Calculations on Mn substituting for Al (6-fold site) in sillimanite (Al2SiO5) (Pnma) (1 in 8) with DFT-HSE06 yield a computed largest gap near EF of 3.340 eV, a computed energy gap between occupied and unoccupied states of 3.340 eV, a net spin magnetisation per cell of 4 Bohr magnetons and a largest local magnetic moment (spin contribution) of 3.489 Bohr magnetons. When undoped Al2SiO5 (Pnma) is measured, the band gap is 9.1 eV (single crystal, XPS valence edge plus core-level electron energy loss onset). Calculations on CaSn2S4 (Ama2) with WC yield a computed largest gap near EF of 1.480 eV and a computed energy gap between occupied and unoccupied states of 1.480 eV. With PBE0, we obtain for Li2CaHfF8 (I-4) a computed largest gap near EF of 10.25 eV and a computed energy gap between occupied and unoccupied states of 10.25 eV. Calculations on GaPSSe3 (P1) with DFT-PBEsol yield a computed largest gap near EF of 1.323 eV and a computed energy gap between occupied and unoccupied states of 1.323 eV. With vdW-DF2, we obtain for strontium hafnium oxide (SrHfO3) (R-3) a computed largest gap near EF of 4.706 eV and a computed energy gap between occupied and unoccupied states of 4.706 eV. Experiment gives SrHfO3 (cubic perovskite, Pm-3m) a band gap of 6.1 eV. With DFT-PBEsol, we obtain for Sn_Al (site 2 of 2) in scandium indium aluminum nitride (Sc3InAl2N6) (Pm) (substituted fraction x = 1/8) a computed largest gap near EF of 1.258 eV and a computed energy gap between occupied and unoccupied states of 0.000 eV. Calculations on lead bismuth vanadium oxide (PbBiVO5) (P-1) with DFT-r2SCAN yield a computed largest gap near EF of 3.162 eV and a computed energy gap between occupied and unoccupied states of 3.162 eV. Calculations on HfGe3O8 (P2/m) with B1WC yield a computed largest gap near EF of 3.173 eV and a computed energy gap between occupied and unoccupied states of 3.173 eV.